Simulation summary

Within PBEsol, Na₂Li (P3̄m1, no. 164) is found to have a volume of 31 Å3/atom. niobium(IV) sulfide (P6₃/mmc, no. 194) was studied in PBE+D3(BJ), where its volume equals 18 Å3/atom. cubic barium metastannate was studied in r²SCAN+D3(BJ), where its volume equals 14 Å3/atom. Measurements on BaSnO3 (Pm-3m) find a volume of 13.87 Å³/atom (diffraction). Co4SiV (Pmc21) was studied in PBEsol, where its volume equals 11 Å3/atom. Sr3Ca (Pm-3m) was studied in PBE, where its volume equals 51 Å3/atom. Within PET-OMat-S (machine-learned potential), Pb₄Te₃Se (Pm3̄m, no. 221) is found to have a volume of 34 Å3/atom. CdZnS2 (P3m1) was studied in PBE, where its volume equals 23 Å3/atom. Within PBE, Ta₃Nb₂VN₆ (P6̄, no. 174) is found to have a volume of 11 Å3/atom.